When LaAlO3 (R-3) is calculated with HSE06+BSE (remark: doubtful), the binding energy E_bind of the lowest momentum-direct exciton is 0.805 eV, the lowest bright exciton energy is 5.111 eV and the refractive index at 589 nm including excitonic effects is 2.082. In the lab, LaAlO3 (R-3c) shows a refractive index of 2 (at 1240 nm, spectroscopic ellipsometry).
When monoclinic O₂Si (C2, No. 5) (under biaxial strain of -2.4% in the (010) plane, other dimensions fixed) is calculated with G0W0+BSE, the binding energy E_bind of the lowest momentum-direct exciton is 1.305 eV and the refractive index at 589 nm including excitonic effects is 1.481. In experiments on unstrained O2Si (quartz, P3121), the refractive index is 1.553 (at 589.3 nm, 293 K). In experiments on unstrained O2Si (α-quartz, P3121), the exciton binding energy is 0.6 eV (single crystal, approximate, absorption edge minus first exciton peak).
When tetragonal Li₂O₄PTl (I4̄2m, No. 121) (uniaxial [100] strain of -1.5%, laterally clamped) is calculated with HSE06+BSE, the binding energy E_bind of the lowest momentum-direct exciton is 0.566 eV, the lowest bright exciton energy is 3.914 eV and the refractive index at 589 nm including excitonic effects is 2.141.
We ran HSE06+BSE on Kr (Pm-3n) and found that its binding energy E_bind of the lowest momentum-direct exciton is 2.054 eV, its lowest bright exciton energy is 6.399 eV and its refractive index at 589 nm including excitonic effects is 1.432. In experiments on Kr (solid, Fm-3m), the exciton binding energy is 1.5 eV (Frenkel exciton, gap minus lowest exciton energy) and the refractive index is 1.367 (at 589 nm, 67 K).
We ran HSE06+BSE on scheelite SrWO4 (I41/a) and found that its binding energy E_bind of the lowest momentum-direct exciton is 1.814 eV, its lowest bright exciton energy is 4.597 eV and its refractive index at 589 nm including excitonic effects is 1.948. As measured, SrWO4 (I41/a) has a refractive index of 1.8719 (at 589 nm, along c).
We ran HSE06+BSE on wurtzite FH₄N (external pressure of 9 GPa) and found that its binding energy E_bind of the lowest momentum-direct exciton is 1.494 eV, its lowest bright exciton energy is 7.181 eV and its refractive index at 589 nm including excitonic effects is 1.461. Experiment gives FH4N (solid, P63mc) at ambient pressure a refractive index of 1.315 (at 589 nm, hexagonal).
We ran HSE06+BSE on delafossite AgAlO2 (R-3m) (+1.6% biaxial strain in the (0001) plane, other dimensions held) and found that its binding energy E_bind of the lowest momentum-direct exciton is 0.444 eV, its lowest bright exciton energy is 3.903 eV and its refractive index at 589 nm including excitonic effects is 2.468.
When orthorhombic HfO₂ (Pmn2₁, No. 31) (strained +2.25% in shear between [100] and [010]) is calculated with G0W0+BSE, the binding energy E_bind of the lowest momentum-direct exciton is 0.582 eV and the refractive index at 589 nm including excitonic effects is 2.208. When unstrained HfO2 (phase not stated) is measured, the refractive index is 1.95 (infrared).